DFT results

According to GGA-PBE, aluminum on the gallium site in rhombohedral ordered Sc0.5Ga0.5N (space group R-3m, no. 166) (1 in 7) has a unit-cell parameter a of 3.130 Å, a cell parameter along the c axis of 14.93 Å, an average nearest-neighbor distance at the 6-coordinate dopant site of 2.121 Å and a ΔV/V (per-atom volumes) of -0.866 %. According to GGA-PBEsol, antimony on the lead site (site 2 of 2) in tetragonal ordered PbZr0.5Ti0.5O3 (space group P4mm, no. 99) (1 in 6) has a unit-cell parameter a of 4.004 Å, a cell parameter along the c axis of 8.405 Å, an average nearest-neighbor distance at the 4-coordinate dopant site of 2.176 Å and a ΔV/V (per-atom volumes) of 0.456 %. According to GGA-PBE, zinc on the gallium site in trigonal In2Al3GaN6 (space group P3m1, no. 156) (1 in 4) has a unit-cell parameter a of 3.278 Å, a cell parameter along the c axis of 16.17 Å, an average nearest-neighbor distance at the 4-coordinate dopant site of 2.054 Å and a ΔV/V (per-atom volumes) of -0.061 %. According to GGA-PBE, tellurium on the antimony site in wurtzite gallium antimonide (12.5% Te) has a unit-cell parameter a of 4.413 Å, a cell parameter along the c axis of 7.239 Å, an average nearest-neighbor distance at the 4-coordinate dopant site of 2.798 Å and a ΔV/V (per-atom volumes) of 1.677 %. At the PBE+D3(BJ) level, indium on the platinum site in 1T-platinum diselenide (space group P-3m1, no. 164) (under +2.4% of biaxial strain in the (0001) plane, 1 in 9) shows a unit-cell parameter a of 3.862 Å, a cell parameter along the c axis of 4.798 Å, an average nearest-neighbor distance at the 6-coordinate dopant site of 2.710 Å and a ΔV/V (per-atom volumes) of 2.633 %. At the r²SCAN level, cobalt on the iron site in rhombohedral FeLa2LiO6 (space group R-3, no. 148) (1 in 4) shows a unit-cell parameter a of 5.444 Å, a cell parameter along the c axis of 13.08 Å, an average nearest-neighbor distance at the 6-coordinate dopant site of 1.842 Å and a ΔV/V (per-atom volumes) of -0.226 %. At the r²SCAN level, trigonal GaCu2ScO4 (space group P-3m1, no. 164) shows a unit-cell parameter a of 3.092 Å and a cell parameter along the c axis of 11.41 Å. According to GGA-PBE, aluminum on the tin site in chalcopyrite SnMgAs2 (1 in 8) has a unit-cell parameter a of 6.111 Å, a cell parameter along the c axis of 12.06 Å, an average nearest-neighbor distance at the 4-coordinate dopant site of 2.490 Å and a ΔV/V (per-atom volumes) of -1.485 %. According to GGA-PBEsol, trigonal MoCrN2 (space group P3m1, no. 156) has a unit-cell parameter a of 2.758 Å and a cell parameter along the c axis of 10.75 Å. At the GGA-PBE level, magnesium on the zinc site in wurtzite zinc oxide (25% Mg) shows a unit-cell parameter a of 3.293 Å, a cell parameter along the c axis of 5.260 Å, an average nearest-neighbor distance at the 4-coordinate dopant site of 1.989 Å and a ΔV/V (per-atom volumes) of -0.502 %. According to GGA-PBEsol, In substituting for Pb (next to 6 Se) in Pb4Se3S (space group Pm-3m) (1 in 16) has a unit-cell parameter a of 6.031 Å, an average nearest-neighbor distance at the 6-coordinate dopant site of 2.944 Å and a ΔV/V (per-atom volumes) of -0.886 %. According to GGA-PBEsol, tetragonal ScGe2TaO8 (space group I-4, no. 82) has a unit-cell parameter a of 4.798 Å, a cell parameter along the c axis of 10.39 Å, a theoretical density of 6.933 g/cm3, an avg. NN distance rNN of 1.831 Å and an average bond length from Ta to its 8 closest atoms of 2.109 Å. At the GGA-PBEsol level, omega-phase titanium shows a unit-cell parameter a of 4.515 Å and a cell parameter along the c axis of 2.799 Å. Measurements on it find a = 4.625, c = 2.813 Å (ω, hexagonal, 298 K). At the rev-vdW-DF2 level, Cl substituting for S (site 3 of 3) in TaWS3Te (space group P3m1) (16.7% Cl) shows a unit-cell parameter a of 3.321 Å, a cell parameter along the c axis of 12.72 Å, an average nearest-neighbor distance at the 3-coordinate dopant site of 2.536 Å and a ΔV/V (per-atom volumes) of -0.201 %. At the rVV10 level, bromine on the sulfur site in orthorhombic palladium disulfide (space group Pbca, no. 61) (1 in 16) shows a unit-cell parameter a of 5.594 Å, a lattice constant b of 5.693 Å, a cell parameter along the c axis of 7.599 Å, an average nearest-neighbor distance at the 3-coordinate dopant site of 2.663 Å and a ΔV/V (per-atom volumes) of 1.533 %. According to r²SCAN, aluminum on the germanium site (site 2 of 2) in monoclinic SnGe2N4 (space group P21/m, no. 11) (1 in 8) has a unit-cell parameter a of 8.296 Å, a lattice constant b of 3.186 Å, a cell parameter along the c axis of 8.347 Å, an average nearest-neighbor distance at the 4-coordinate dopant site of 1.863 Å and a ΔV/V (per-atom volumes) of 0.323 %. At the GGA-PBE level, rhombohedral Hf3SiO8 (space group R-3, no. 148) (remark: doubtful) shows a unit-cell parameter a of 6.989 Å and a cell parameter along the c axis of 9.042 Å. According to GGA-PBEsol, bismuth on the titanium site in rhombohedral MoTiNa2O6 (space group R3, no. 146) (1 in 4) has a unit-cell parameter a of 5.444 Å, a cell parameter along the c axis of 13.52 Å, an average nearest-neighbor distance at the 3-coordinate dopant site of 2.161 Å and a ΔV/V (per-atom volumes) of 3.291 %. At the r2SCAN+D3(BJ) level, rhombohedral Nb2CS2 (space group R-3m, no. 166) shows a unit-cell parameter a of 3.276 Å, a cell parameter along the c axis of 25.46 Å, a theoretical density of 5.513 g/cm3, an avg. NN distance rNN of 2.335 Å and an average interlayer distance d of 8.487 Å. Experimentally, Nb2CS2 (R-3m) has a = 3.274, c = 25.465 Å (diffraction). At the GGA-PBE level, oxygen on the nitrogen site (next to 3 Al and 1 Ga) in trigonal AlGa5N3P3 (space group P3m1, no. 156) (1 in 9) shows a unit-cell parameter a of 3.581 Å, a cell parameter along the c axis of 17.42 Å, an average nearest-neighbor distance at the 4-coordinate dopant site of 2.221 Å and a ΔV/V (per-atom volumes) of 2.365 %. At the GGA-PBEsol level, hexagonal AlHf (space group P-6m2, no. 187) shows a unit-cell parameter a of 3.016 Å, a cell parameter along the c axis of 4.832 Å, a theoretical density of 8.965 g/cm3, an avg. NN distance rNN of 2.978 Å and an average bond length from Al to its 12 closest atoms of 2.997 Å. In experiments on AlHf (Cmcm), the density is 9.042 g/cm³ (X-ray). According to GGA-PBE, Mg2CdZn3O6 (space group P3m1) has a unit-cell parameter a of 3.335 Å and a cell parameter along the c axis of 16.20 Å. According to GGA-PBE, tetragonal Al3CuNiIr (space group P4mm, no. 99) has a unit-cell parameter a of 2.978 Å, a cell parameter along the c axis of 8.835 Å, a theoretical density of 8.382 g/cm3, an avg. NN distance rNN of 2.553 Å and a shortest interatomic distance of 2.514 Å. According to GGA-PBE, gallium on the zinc site (site 1 of 2) in alpha-zinc orthovanadate (1 in 6) has a unit-cell parameter a of 6.142 Å, a lattice constant b of 11.66 Å, a cell parameter along the c axis of 8.360 Å, an average nearest-neighbor distance at the 6-coordinate dopant site of 2.033 Å and a ΔV/V (per-atom volumes) of -0.704 %.